Calculated properties

Nb13W3 in Amm2, no. 38, neutral niobium vacancy defect (site 2 of 7), 32-atom host supercell by DFT (PBEsol) → DOS near EF (about ±0.4 eV) 1.102 states/eV per atom
PbSnSeTe in P2/m, no. 10, neutral lead-on-tin antisite defect, supercell size: 32 atoms, reference: pure elements by hybrid DFT (HSE06) (remark: doubtful: it includes the strain energy of another functional's geometry) → ΔEf -0.52 eV
Mg2Zn3Al2, thin (010)-oriented layer, ca. 10 Å thick, in the ordered crystal's own setting, outermost Mg sites occupied by Hg by BEEF-vdW → work function 4.64 eV
Ga7Te10 in R32, no. 155, cadmium-for-tellurium substitution (site 1 of 5), substitution level 1/20 by DFT-LDA → computed maximum gap around the Fermi energy 0.356 eV, computed highest occupied to lowest unoccupied eigenvalue gap 0.000 eV
Ti4Ir4Si3Ge in Pm, no. 6 by DFT (PBEsol) → formation enthalpy -0.97 eV per atom
Cu3V2O8 in P21/c by r²SCAN+rVV10 (remark: not the ground state) → largest single-site spin moment (m_max) 0.677 μ_B
CaFeCoC2 in I-4m2, no. 119, boron-for-carbon substitution, 25% B-doped by WC → DOS near EF (about ±0.4 eV) 0.383 states/eV per atom
CsPo in P63/mmc, no. 194 by DFT (r2SCAN) → volume per atom 55.7 Å^3/atom
Ca3AuAl3Ge2 in P31m, no. 157, lead-for-aluminum substitution, substitution level 1/9 by mBEEF (remark: doubtful: it includes the strain energy of another functional's geometry) → ΔE_sub 0.64 eV
SnSi7Ge8 in P3m1, no. 156, neutral interstitial oxygen atom, supercell size: 32 atoms, reference: pure elements by MACE-MPA-0 (machine-learned potential) → ΔEf -2.14 eV
Li2O in Fm-3m, no. 225 by GW (G0W0@PBE) → computed bandgap energy 7.29 eV [measured: band gap 8.0 eV]
LaPt4Ag in F-43m, no. 216, palladium-for-platinum substitution, substitution level 1/16 by MS0 (remark: doubtful: it includes the strain energy of another functional's geometry) → ΔE_sub 0.21 eV
GaAlSb2 in R3m, Sn substituting for Ga (site 2 of 2), 1 in 8 by DFT (r2SCAN) → cell parameter a 4.394 Å, length of lattice vector c 42.80 Å, ⟨d⟩ from the doped site to its 4 NNs 2.835 Å, atomic volume change ΔΩ/Ω0 2.270 %
Ca2MgIn6 in P-3m1, no. 164, (10-10) slab, t_film = 11.1 Å by r²SCAN+SOC → work function 3.54 eV
Sc3AgAl3Ge2 in P-62m by PET-OMat-S (machine-learned potential) (remark: without LO-TO splitting) → highest phonon wavenumber at q = 0 (without LO–TO splitting) 308 1/cm
In2SnTeO8 in Cmmm by hybrid DFT (HSE06) (remark: doubtful: it includes the strain energy of another functional's geometry) → formation enthalpy -1.42 eV per atom
Ba3SrV2O8 in Amm2, no. 38 by PET-OMat-S (machine-learned potential) → aggregate shear-wave velocity VS 3.019 km/s, Debye temperature from elastic constants 402.1 K
Al4SeS3Te2 in Cm, no. 8 by DFT (r2SCAN) → formation enthalpy -1.00 eV per atom
GeSi5 in C222, no. 21, neutral interstitial hydrogen atom, 48-atom host supercell, Si-rich regime by hybrid DFT (HSE06) (remark: doubtful: it includes the strain energy of another functional's geometry) → ΔEf 1.86 eV
MgIr2Sn2 in Pmmn, no. 59, neutral magnesium vacancy defect, 30-atom host supercell by r²SCAN+SOC → DOS near EF (about ±0.4 eV) 0.402 states/eV per atom
Al3B2P4As in Cm by PET-MAD-S 1.6 (machine-learned potential) → Debye temperature from elastic constants 626.6 K
spinel GeCu2O4 in I41/amd, Nb substituting for Cu, 1 in 8 by r²SCAN+rVV10 (remark: doubtful: it includes the strain energy of another functional's geometry) → ΔE_sub -3.66 eV
NbPdSi in Pnma, no. 62, gold-for-palladium substitution, substitution level 1/8 by DFT (r2SCAN) → DOS near EF (about ±0.4 eV) 0.516 states/eV per atom
CuAsF5 in C2/c, no. 15 by r²SCAN+D4 (remark: not the ground state) → largest single-site spin moment (m_max) 0.788 μ_B
stannite-type MgCu2SnSe4, neutral tin vacancy defect, 32-atom host supercell by revPBE0 (remark: doubtful: the moment doesn't fit the electron count, so bands are partly filled on this k-mesh) → computed maximum gap around the Fermi energy 0.530 eV, computed highest occupied to lowest unoccupied eigenvalue gap 0.000 eV, total magnetization of the cell 1.75 μ_B, largest single-site spin moment (m_max) 0.155 μ_B
Y2Rh3Au in R-3m, no. 166, cadmium-for-gold substitution, substitution level 1/4 by DFT (PBEsol) → DOS near EF (about ±0.4 eV) 0.788 states/eV per atom
TiPd2Zn in I4/mmm, no. 139, vanadium-for-titanium substitution, substitution level 1/8 by PET-OMat-S (machine-learned potential) → ΔE_sub 1.12 eV
Ba2SiO2S2 in P21/m, (010) surface, 9.1 Å film by DFT (r2SCAN) → electron affinity χ 2.07 eV
FeCoPt in P-6m2, no. 187 by DFT (PBEsol) (remark: without LO-TO splitting) → highest phonon wavenumber at q = 0 (without LO–TO splitting) 292 1/cm
GaAl7Sb4As4 in Pmm2 by DFT (r2SCAN) → hole conductivity effective mass (directional harmonic mean) 0.204 m_e, alloy formation enthalpy from the Pmm2 parent compounds GaAl7As8 and GaAl7Sb8 39.49 meV/atom
Pb5SSe3Te in I4mm, no. 107, (100) slab, t_film = 6.5 Å by BLYP → electron affinity χ 3.69 eV
V4MoCr3 in Pmmm, no. 47, iron-for-chromium substitution (14-fold site), substitution level 1/12 by hybrid DFT (HSE06) → DOS near EF (about ±0.4 eV) 0.619 states/eV per atom